DFT results

Q: What does r²SCAN give for W$_2$Ta$_3$ (space group Fmmm)?
A: The electronic DOS in a window of about ±0.4 eV centered on the Fermi energy is 0.844 states/eV per atom.

Q: What does GGA-PBEsol give for eta-Ta2N3 (space group Pnma)?
A: The a is 8.170 angstrom, the lattice constant b is 2.976 angstrom, the lattice constant c is 8.095 angstrom, the calculated density is 13.63 g/cm³, the average distance from each atom to its closest neighbor is 2.118 angstrom and the minimum atomic pair distance r$_{min}$ is 2.085 angstrom.
As measured, it has a = 8.18, b = 2.968, c = 8.147 Å (powder X-ray diffraction, on the paper's own axes).

Q: What does DFT-LDA give for a 2D slab of Ga$_4$TeSe$_3$ (space group P2/m) (1 ML) (remark: doubtful)?
A: The electron affinity χ is 4.1 eV.

Task: estimate the PET-OMat-S (machine-learned potential) result for RuNiGeSi (space group P2$_1$) (remark: without LO-TO splitting).
Answer: highest phonon wavenumber at q = 0 (without LO–TO splitting) 358 cm⁻¹

Task: estimate the DFT-LDA result for a 2D slab of Mo$_2$S$_3$Se (space group Pm) (2-layer).
Answer: cleaving energy 0.3 J m⁻²

Q: What does SevenNet-0+D3(BJ) (machine-learned potential) give for neutral H in an interstitial position in K$_4$PtGeF$_{12}$ (space group P$\bar{3}$m1) (36-atom host supercell, chemical potentials taken from the elemental phases)?
A: The defect formation enthalpy ΔH$_f$ is -0.6 eV.

Q: What does rigid-ion Morse (force field) give for BaSrZrSnO$_6$ (space group I$\bar{4}$) (remark: doubtful)?
A: The speed of sound (shear waves, polycrystal) is 3.889 km/s and the elastic-constant Debye temperature T$_D$ is 531.4 K.

Task: estimate the r²SCAN result for the (11$\bar{2}$0) surface of RuNiAl$_6$ (space group P$\bar{6}$m2) (4.2 Å thick) (remark: doubtful: it includes the strain energy of another functional's geometry).
Answer: specific surface energy 1.4 J m⁻²

Q: What does DFT-LDA give for the (110) surface of CoNiSi$_2$ (space group Pmm2) (6.6 Å thick)?
A: The work function Φ is 5.0 eV.

Task: estimate the PBE+D3(BJ) result for a Sn atom occupying an As lattice site (site 1 of 5) in Ga$_2$Al$_4$PAs$_5$ (space group Cm) (1/15 substitution) (remark: doubtful: it includes the strain energy of another functional's geometry).
Answer: substitution energy 2.2 eV

Q: What does HSE06@PBE give for the (110) surface of SnSeS (space group Imma) (10.8 Å film)?
A: The calculated bandgap is 1.3 eV.
Measurements on SnSeS (alloy, P-3m1) find a band gap of 1.59 eV (nanostructure, diffuse reflectance).

Task: estimate the GGA-PBEsol result for neutral Si on the Os site (13-fold site) in OsSi (space group R3) (biaxial ε$_∥$ = +1% on (111), 32 atoms/cell) (remark: doubtful: the moment doesn't fit the electron count, so bands are partly filled on this k-mesh).
Answer: net magnetic moment of the simulation cell (spin only) 0.837 Bohr magnetons and largest atomic spin magnetic moment 0.067 Bohr magnetons

Q: What does HSE give for neutral S on the Se site in a sheet of Ge$_2$SSe (36-atom simulation cell)?
A: The electron affinity χ is 3.0 eV.

Q: What does PET-MAD-S 1.6 (machine-learned potential) give for NbMo$_5$ (space group Cmmm)?
A: The bulk modulus is 167 GPa.

Q: What does DFT-LDA give for the (001) surface of MoFe$_2$B$_4$ (space group Immm) (6.3 Å thick)?
A: The work function Φ is 4.8 eV.

Q: What does GGA-PBE give for the (100) surface of Ag$_2$CuSn (space group P2$_1$/m) (4.9 Å thick)?
A: The work function Φ is 4.3 eV.